HSE06@PBE predicts that InGaAl2N4 in Pm (-1.2% biaxial strain in the (010) plane) has a calculated band gap of 3.05 eV.

vdW-DF-cx gives trigonal C2 Ge2 Pb1 Si3 in P3m1 a calculated band gap of 0.00 eV.

DFT-PBEsol gives trigonal Bi3 Ga2 In1 in P3m1 (+1.6% (0001) biaxial strain, out-of-plane dimension fixed) a calculated band gap of 0.00 eV.

HSE06@PBE gives rhombohedral Ag2 Li2 Nb1 O12 Ta3 in R3 a calculated band gap of 4.08 eV.

In the lab, NaTaO3 (perovskite, Pnma) at ambient pressure shows a band gap of 4.0 eV (powder, diffuse reflectance). DFT (LDA) gives orthorhombic sodium tantalum oxide in Pnma (at a pressure of 8 GPa) a calculated band gap of 3.05 eV.

GLLB-SC predicts that trigonal Cd3 Se2 Te4 Zn3 in P3m1 (uniaxial [11̄00] strain of +1%) has a calculated band gap of 0.64 eV.

PBE0@PBE gives tetragonal Hf1 O6 Sn1 Sr2 in I4/m (-3% [110] uniaxial strain, lateral dimensions fixed) a calculated band gap of 6.64 eV.

Experiment gives CdCl2 (R-3m) a band gap of 6.4 eV (single crystal, near-normal-incidence reflectance). DFT (r2SCAN) gives trigonal cadmium(II) chloride in P3̄m1 a calculated band gap of 3.95 eV.